Calculated properties

formula	symmetry	method	computed E_gap [eV]	experimental value
orthorhombic Cu2S2Se2SiZn	Fmm2	DD-PBE0	1.8	-
trigonal Ga2In2PSb3	P3m1	r²SCAN+rVV10	0.0	-
Na2SnZrSe4	P2/m	M06-SX	0.4	-
monoclinic BaO3Pb2	C2/c	DD-RSH-CAM	3.2	-
monoclinic CdLi2Se3SiTe	Cm	DD-RSH-CAM+SOC	2.8	-
tetragonal Ni5PTe2	I4/mmm	SG4	0.0	-
orthorhombic Al2GaN3	Imm2	HSE06	4.5	Al2GaN3 (alloy, P63mc): band gap = 4.87 eV (film, optical transmittance and reflectance)
rhombohedral CsHSe	R3m	HSE06	3.8	-